DFT results

[PET-OMat-S (machine-learned potential)] NiAs-type vanadium phosphide: average volume per atom = 13 A^3/atom [experiment: volume = 13.62 Å³/atom (diffraction)]